We ran DFT (r2SCAN) on trigonal Sr3Ni2Cu2As4 in #164 and found that its L* (CIELAB colour) is 64, its CIE a* is -5, its CIE b* is -1 and its CIELAB chroma is 5.

When trigonal ZnHfN2 in #156 is calculated with DFT (r2SCAN), the E_above_hull is 0.0 meV/atom, the cohesive energy per atom is 5.53 eV atom⁻¹, the theoretical density is 9.37 g/cm3 and the formation enthalpy with spin-orbit coupling is -1.173 eV atom⁻¹.

When orthorhombic Fe3RhIr2 in #65 is calculated with DFT (r2SCAN), the Fe spin moment magnitude (with SOC) is 3.37 μB.

When triclinic Ca(PF6)F in #2 is calculated with DFT (r2SCAN), the conduction-band effective mass at 38° to the b direction is 0.59 m_0, the electron effective mass at 38° from the normal to the ab plane is 0.70 m_0 and the electron effective mass at 5° from the normal to the bc plane is 0.76 m_0.

When triclinic ZnNi7Fe16O32 in #1 is calculated with r2SCAN+U, the μ_0M_s is 0.48 T.

We ran r2SCAN+rVV10 on hexagonal Tl2AgAuTe2 in #187 and found that its L* (CIELAB colour) is 72, its CIE a* is -2, its CIE b* is -2 and its CIELAB chroma is 3.

We ran r2SCAN+rVV10 on Sr2VS4 in P21/m and found that its shear modulus μ is 17.3 GPa, its elastic modulus (E) is 45.2 GPa, its Poisson's ratio is 0.30, its theoretical density is 3.41 g/cm3, its bulk modulus (K) is 36.6 GPa and its universal anisotropic index is 2.1.

We ran r2SCAN+U+rVV10 on trigonal RbLiMn2I8 in #147 and found that its density of electronic states at ε_F is 0.60 per eV per atom.

We ran r2SCAN+rVV10 on monoclinic KAuCl4 (potassium tetrachloroaurate) in #14 and found that its minimum Au–Cl interatomic distance is 2.30 Å and its minimum K–Cl interatomic distance is 3.13 Å.

We ran r2SCAN+rVV10 on monoclinic Y6Ir2Te3Se in #12 and found that its density of electronic states at ε_F is 0.33 per eV per atom.

When cubic Cs2PoI6 in #225 is calculated with r2SCAN+rVV10, the electric field gradient V_zz at Cs is 0.00 ×10²¹ V/m², the electric field gradient V_zz at Po is 0.00 ×10²¹ V/m², the electric field gradient V_zz at I is 54.5 ×10²¹ V/m², the electric field gradient asymmetry η at the iodine nucleus is 0.00, the unsigned quadrupole coupling constant (QCC) of I is 906 MHz and the position of the highest-frequency peak in the iodine NQR spectrum is 272 MHz.

We ran r2SCAN+rVV10 on monoclinic C9H8Br2O in #14 and found that its cell volume per atom is 11.1 Å³ per atom.

When triclinic C12H10O2 in #2 is calculated with r2SCAN+rVV10, the shear modulus μ is 7.1 GPa, the elastic modulus (E) is 18.3 GPa, the Poisson's ratio is 0.29, the theoretical density is 1.51 g/cm3, the bulk modulus (K) is 14.0 GPa and the universal anisotropic index is 2.5.

When rhombohedral Na2MnGeF6 in #146 is calculated with r2SCAN+U shifted to the HSE06 gap, the direct absorption onset at α = 1 μm⁻¹ is 5.21 eV, the computed E_onset − E_g is 0.66 eV, the direct absorption onset at α = 10 μm⁻¹ is 5.50 eV, the direct optical absorption coefficient α at λ = 589 nm is 0.00 per μm and the ideal solar cell efficiency for a 0.5 μm thick absorber with direct absorption only is 0.0 %.

Measurements on YInO3 (P63cm) find a band gap of 3.8 eV (powder, diffuse reflectance edge). When orthorhombic perovskite yttrium indium oxide is calculated with GW (G0W0@r2SCAN), the computed direct gap E_g^dir is 4.74 eV, the VBM quasiparticle weight Z is 0.78, the QP weight at the CBM is 0.83, the computed SOC-corrected band gap is 4.74 eV and the computed lowest direct bandgap including spin-orbit interaction is 4.74 eV.

We ran r2SCAN+rVV10 on Ba3Pd2As3 in Cmcm and found that its ρ × λ (worst axis) is 590 ×10⁻¹⁶ Ω m².